Calculated properties

| formula | symmetry | case | theory | remark | result | expt. |
|---|---|---|---|---|---|---|
| ordered CdS$_{0.25}$Se$_{0.25}$Te$_{0.5}$ | No. 6 | at 1.5 GPa | Stillinger-Weber (force field) | - | V/N 29.0 A^3/atom | - |
| AgCo$_7$O$_8$ | R$\bar{3}$m | - | PET-OMat-S (machine-learned potential) | doubtful: it relaxed to a cell whose proportions differ from the given one's by over 8% | V/N 10.1 A^3/atom | - |
| PbGe5C6 | P3m1 | - | GGA-PBEsol | - | hole eff. mass (directional harmonic avg.) 0.460 m₀ | - |
| Nb5Sn3 | I4/mcm | - | PET-OMAD-S (machine-learned potential) | - | elastic stiffness constant C$_{44}$ 71.73 GPa; ν$_H$ 0.281; polycrystalline longitudinal sound velocity 5.429 km s⁻¹; transverse elastic wave velocity in the polycrystal 2.998 km s⁻¹; θ$_D$ from elastic constants 372.6 K | - |
| Co$_3$PdB$_2$ | Fmm2 | spin-paired calculation | RPBE | - | calculated band-gap energy 0.00 eV | - |
| ordered Ta$_{0.25}$Nb$_{0.75}$P | Cmmm | - | RPBE | doubtful: it includes the strain energy of another functional's geometry | heat of formation -0.57 eV atom⁻¹ | - |
| Ag$_2$CuSn | P3m1 | 10 GPa | GGA-PBEsol | - | V/N 16.1 A^3/atom | - |
| InGaAlN$_3$ | P3m1 | - | RPBE | doubtful: it includes the strain energy of another functional's geometry | heat of formation -0.31 eV atom⁻¹ | - |
| ZrGeO4 | Cmmm | - | GGA-PBE | - | V/N 11.5 A^3/atom | ZrGeO4 (I41/a): volume = 10.41 Å³/atom (diffraction) |
| Hf$_2$ZrGeO$_8$ | R3m | - | r²SCAN+D3(BJ) | - | V/N 10.3 A^3/atom | - |
| RbIF$_2$ | R$\bar{3}$m | - | PBE+D3(BJ) | - | V/N 25.4 A^3/atom | - |
| tantalum(IV) selenide | - | nanosheet, uniaxially strained in-plane by +2%, normal to a shortest lattice vector, remaining dimensions unchanged | PET-MAD-S 1.6 (machine-learned potential) | - | lowest optical-branch frequency at the BZ center (negative for an imaginary mode) 122.9 cm-1 | - |